Calculated properties

[GGA-PBEsol] tetratantalum hafnium pentacarbide (space group No. 166): lowest zone-center optical phonon frequency (negative if imaginary) = 92.18 cm-1
[DFT-LDA] TaTe2 (space group Pa-3): cell volume per atom = 25.5 A^3/atom; vs lab value: TaTe2 (C2/m): volume 26.32 Å³/atom (diffraction)
[PBE+D3(BJ)] Mo1 S2 Se2 W1 (space group No. 187): cell volume per atom = 18.5 A^3/atom
[DFT-LDA] Mo1 S2 Se2 Ti1 (space group No. 156): DOS at the Fermi level = 0.211 states/eV per atom
[PW91] Fe6 Mn1 Pt1 (space group No. 65): density of states N(E) averaged over approximately E_F ± 0.2 eV = 0.863 states/eV per atom, spin polarization ratio near the Fermi energy = 11.44 %, maximum site-projected spin moment = 2.624 μ_B
[GFN1-xTB (tight binding)] Mo2 S6 W1 (space group No. 156), uniaxially strained by -2% along [11-20] (remark: doubtful: it relaxed to a cell whose proportions differ from the given one's by over 8%): average electron effective mass = 0.90 m₀
[rev-vdW-DF2] Br1 I1 Pb1 (space group No. 156), (0001)-plane biaxial strain: +1.6%: lowest zone-center optical phonon frequency (negative if imaginary) = 58.46 cm-1
[rigid-ion Morse (force field)] Ge2 O6 Sn1 (space group No. 15): lowest zone-center optical phonon frequency (negative if imaginary) = 108.7 cm-1
[AM05] rhombohedral lithium niobate (space group No. 161), uniaxially strained by -3% along [1-100] (remark: doubtful): average electron effective mass = 1.22 m₀
[r²SCAN] As1 P1 Rb4 Zn1 (space group No. 160), using the K4ZnPAs cell parameters: mean nearest-neighbor separation = 2.871 angstrom, average distance from the Rb site to its first coordination shell = 3.675 angstrom
[GGA-PBEsol] protactinium tetrachloride (space group No. 141), using the PaBr4 cell parameters: magnetic moment per atom = 0.20 μB/atom
[Stillinger-Weber (force field)] Cd1 Hg1 Se2 (space group No. 160): θ_D^el = 205.4 K
[rev-vdW-DF2] Bi3 Ge1 Sb1 Te7 (space group No. 156): cell volume per atom = 32.9 A^3/atom
[GGA-PBEsol] Mg2CdZn2O5 (space group R3m): average electron effective mass = 0.19 m₀
[GGA-PBEsol] Ge3 N8 Si3 (space group No. 5) (remark: doubtful): directionally averaged hole effective mass (harmonic mean) = 1.377 m₀
[PBEsol+D3] Cu1 O4 Sn3, atomically thin sheet, ε_yy = +6%, other strain components zero, y in-plane and ⊥ shortest lattice vector: magnetic moment per atom = 0.00 μB/atom
[DFT-LDA] BC8 silicon (remark: doubtful): θ_D^el = 607.0 K; vs lab value: Debye temperature 517 K (polycrystal, calorimetric, low-temperature heat capacity)
[GGA-PBEsol] Fe13 Mn3 (space group No. 123), (001)-plane biaxial strain: -1.5%: unit-cell parameter a = 5.494 angstrom, lattice constant c = 5.634 angstrom, density ρ = 8.700 g/cm3, mean nearest-neighbor separation = 2.396 angstrom, minimum first-shell distance around Fe = 2.393 angstrom, longest Fe bond length in the first coordination shell = 2.405 angstrom
[rigid-ion Morse (force field)] O6 Si2 Sn1 (space group No. 21), (001)-plane biaxial strain: +1.5%: cell volume per atom = 17.0 A^3/atom
[GGA-PBE] Co1 Cu6 Pt1 (space group No. 187), (0001)-plane biaxial strain: -1.5%: magnetic moment per atom = 0.19 μB/atom
[GGA-PBE] Co2 Ni1 Si6 (space group No. 139): lowest zone-center optical phonon frequency (negative if imaginary) = 145.4 cm-1
[GGA-PBEsol] tungsten disulfide (space group No. 14), uniaxially strained by -2% along [001]: cell volume per atom = 16.5 A^3/atom; vs lab value: unstrained WS2 (R3m): volume 17.74 Å³/atom (diffraction)
[r²SCAN] palladinite (palladium oxide): cell volume per atom = 12.5 A^3/atom; vs lab value: volume 12.23 Å³/atom (diffraction)
[HSE] O8 Si3 Ti1 (space group No. 5), using the GeSi3O8 cell parameters: calculated lowest direct bandgap = 6.416 eV
[r²SCAN] Bi2V4O11 (space group C2/m): magnetic moment per atom = 0.06 μB/atom
[PET-OMat-S (machine-learned potential)] C2 N2 S2 Sr1 (space group No. 15), uniaxially strained by -0.8% along [010]: cell volume per atom = 19.9 A^3/atom; vs lab value: unstrained C2 N2 S2 Sr1 (C2/c): volume 19.12 Å³/atom (diffraction)
[SevenNet-0 (machine-learned potential)] Ba1 Mn1 O6 Sr1 W1 (space group No. 216): cell volume per atom = 14.1 A^3/atom
[DFT-LDA] MnRh (space group Pm-3m): spin polarization ratio near the Fermi energy = 80.50 %, maximum site-projected spin moment = 3.572 μ_B; vs lab value: MnRh (tetragonal CuAu (L1_0) type, P4/mmm): ordered moment 2.3 μB (for Mn, 77 K, neutron diffraction)
[r²SCAN] ilmenite NaBiO3 (space group R-3): total energy with respect to the R-3c structure = -51.29 meV atom⁻¹
[GGA-PBE] Fe2Co3Ni (space group Cm): formation energy per atom = 0.02 eV per atom
[SevenNet-l3i5 (machine-learned potential)] Cr1 Ga1 Mn2 N1 (space group No. 131): arithmetic mean of the Voigt and Reuss shear moduli = 71.29 GPa, Hill-averaged Young's modulus = 193.9 GPa, frequency of the highest optical mode at Γ in the computed cell = 634.8 cm-1, total-energy difference E − E(ordered Pmm2) = -4.656 meV atom⁻¹, VRH Poisson's ratio = 0.360, longitudinal sound velocity v_l (polycrystalline) = 6.641 km s⁻¹
[vdW-DF] In1 O3 Sc1 (space group No. 167): calculated lowest direct bandgap = 2.057 eV